crystal & space group & system & functional & remark & result & experiment \\
\hline
In2NiIr2Zr3Mg & Amm2 & - & PBEsol+DMFT & - & largest long-lived d-shell local moment in the paramagnetic state 0.047 μ_B; max. instantaneous d moment 0.931 μ_B; quasiparticle mass renormalisation 1.034 & - \\
AlNaSiO4 & C2 & - & DFT-HSE06 & - & density ρ 2.498 g cm⁻³; mean NN distance 1.747 angstrom; length of lattice vector a 7.061 angstrom; unit-cell edge length b 22.66 angstrom; lattice parameter c 5.001 angstrom; β angle of the conventional unit cell 134.9 deg & AlNaSiO4 (nepheline, P63): density = 2.6 g/cm³ (printed as specific gravity) \\
Fe2WCSn & P4/mmm & +2% (001) biaxial strain, out-of-plane dimension fixed & mBEEF & - & average DOS within approximately ±0.2 eV of the Fermi level 0.570 states/eV per atom; degree of spin polarisation around E_F -68.03 %; maximum site-projected spin moment 2.251 μ_B & - \\
Bi4Zn2Sr2CaBa & Cm & +3% (001) biaxial strain, out-of-plane dimension fixed & DFT-r2SCAN & - & strain energy E_s 14.96 meV atom⁻¹; mean in-plane stress (negative in compression) 2.266 GPa & - \\
Ga2NiMg6 & P-62m & - & DFT-PBEsol & - & heat of formation -0.14 eV atom⁻¹ & - \\
Ta2Mg2O7 & C2/m & - & M05-2X & - & computed lowest direct bandgap 9.085 eV & - \\
GaCrF6 & P-3 & - & PBEsol+U & - & maximum site-projected spin moment 2.945 μ_B & - \\
BiHgBaCs & F-43m & - & WC & - & m_h* (harmonic average over directions) 0.327 m_0 & - \\
Sn2BiScCa2O9 & Cmmm & - & DFT-HSE06 & - & computed lowest direct bandgap 3.859 eV; median photon energy hν for optical transitions 7.827 eV & - \\
Sn2TiGa3N2 & P3m1 & in the Sc3TiSn2N2 lattice & DFT-r2SCAN & - & average DOS within approximately ±0.2 eV of the Fermi level 0.312 states/eV per atom & - \\
Ti3Se5Te & R3 & in the Hf3Se5Te lattice & rev-vdW-DF2 & - & average DOS within approximately ±0.2 eV of the Fermi level 0.413 states/eV per atom & - \\
Ca6HfS8 & Fm-3m & -3% uniaxial strain along [111] & WC & - & computed E_gap 1.97 eV & - \\
MoLiRbO4 & P6_3 & - & DFT-r2SCAN & doubtful & m_h* (harmonic average over directions) 5.270 m_0 & - \\
Ti & R-3m & +1.6% uniaxial strain along [1-100] & MEAM (force field) & - & strain energy E_s 1.714 meV atom⁻¹; tension-positive uniaxial stress 1.945 GPa & - \\
B11 AuTi & P4/nmm & - & DFT-PBEsol & - & average DOS within approximately ±0.2 eV of the Fermi level 0.511 states/eV per atom; ⟨v_F⟩ 4.021 10⁵ m/s & - \\
C12H8AgN5O3 & C2 & - & rVV10 & - & mean atomic volume 10.8 Å³ per atom & volume = 11.46 Å³/atom (293 K, diffraction) \\
C4H2N4S4 & C2/c & pressure: 6 GPa & DD-RSH-CAM & - & computed lowest direct bandgap 5.073 eV & - \\
RuCoCuAl & P4mm & +4.5% shear strain between [001] and [110] & DFT-PBEsol & - & average DOS within approximately ±0.2 eV of the Fermi level 1.172 states/eV per atom; ⟨v_F⟩ 2.570 10⁵ m/s; degree of spin polarisation around E_F -38.91 %; maximum site-projected spin moment 1.060 μ_B; strain energy E_s 11.59 meV atom⁻¹; τ 6.840 GPa & - \\
TaCdNO2 & P4mm & - & HISS+SOC & doubtful & m_h* (harmonic average over directions) 1.212 m_0 & - \\
Sn2Ga3IrScY2 & Amm2 & - & SevenNet-0 (machine-learned potential) & doubtful: it relaxed to a cell whose proportions differ from the given one's by over 8% & mean atomic volume 21.5 Å³ per atom & - \\
Pt3TeS3Se2 & P3m1 & - & r2SCAN+D3(BJ) & - & mean atomic volume 20.1 Å³ per atom & - \\
SnO & Pmn2_1 & - & r2SCAN+rVV10 & - & electron band mass 0.34 m_0 & - \\
Bi2TaHf3As2 & P3m1 & - & DFT-r2SCAN & - & incompressibility 118 GPa & - \\
Ca4P2BrI & R-3m & - & r2SCAN+rVV10 & - & m_h* (harmonic average over directions) 0.733 m_0 & - \\
CrCs2ClBr5 & I4mm & NM calculation & WC & - & average DOS within approximately ±0.4 eV of the Fermi level 0.906 states/eV per atom & - \\
Ca2N & R-3m & - & vdW-DF3-opt2 & - & min. optical phonon freq. at Γ (imag. as negative) 170.3 cm-1 & - \\
AlFe3Y2 & R-3m & - & DFT-PBEsol & - & mean atomic volume 16.1 Å³ per atom & - \\
Be3Cd5Se6Te2 & R3m & - & PET-MAD-S 1.6 (machine-learned potential) & - & mean atomic volume 25.8 Å³ per atom & - \\
rock-salt KBr & Fm-3m & under uniaxial strain of -1.5% in the [111] direction & G0W0+BSE & - & E_B of the lowest-lying direct exciton 0.801 eV; lowest dipole-allowed exciton energy 6.537 eV; index of refraction n at a wavelength of 589 nm accounting for electron-hole attraction 1.670 & unstrained KBr (Fm-3m): exciton binding energy = 0.7 eV (tightly bound (Frenkel) exciton), refractive index = 1.56 (at 632 nm) \\
Ga2Al2NAs3 & P3m1 & - & DFT (LDA) & doubtful: it includes the strain energy of another functional's geometry & heat of formation -0.32 eV atom⁻¹ & - \\
Pb5SiO8 & P-1 & - & r2SCAN+rVV10 & - & onset of the high-absorption region (α ≥ 10/μm) 2.864 eV; R(589 nm) 21.09 %; optical constant n at 589 nm 2.698; extinction coefficient at 589 nm 0.000; optical constant n at 193 nm 1.792; extinction coefficient at 193 nm 1.376 & - \\
LaSr5N4 & C2/m & -0.5% (100) biaxial strain & DFT-PBEsol & doubtful: the average over energy may be far from the value at the Fermi level itself, and can even change the other way & average DOS within approximately ±0.2 eV of the Fermi level 0.324 states/eV per atom & - \\